DFT results

compound & symmetry & case & theory & computed minimum direct band gap [eV] & experimental value \\
\hline
AgBiP2Se6 & R-3 & on the r2SCAN+rVV10 structure & an optimally tuned hybrid with spin-orbit coupling & 1.79 & smallest direct gap = 1.67 eV (20 K, micro-thermoreflectance) \\
ZB InAs & - & on the r2SCAN+rVV10 structure & TASK & 0.68 & band gap = 0.36 eV (cubic, 300 K) \\
calomel (HgCl) & - & on the r2SCAN+rVV10 structure & HSE06 & 3.93 & - \\
CdI2-type MgI2 & P-3m1 & - & PBE & 3.73 & - \\
NaCl-type RbI & - & on the r2SCAN+rVV10 structure & HSE06 with spin-orbit coupling & 4.59 & band gap = 6.1 eV (rocksalt) \\
MgTe2O5 & Pbcn & - & HSE06+D3 & 3.32 & - \\
half-Heusler ZrNiSn & - & on the r2SCAN structure & B3LYP & 1.64 & smallest direct gap = 1.0 eV (half-Heusler, single crystal, optical reflectivity with Kramers-Kronig analysis) \\
tetragonal BiOCl & P4/nmm & on the r2SCAN+rVV10 structure & QSGW & 5.23 & smallest direct gap = 3.5 eV (298 K, optical absorption) \\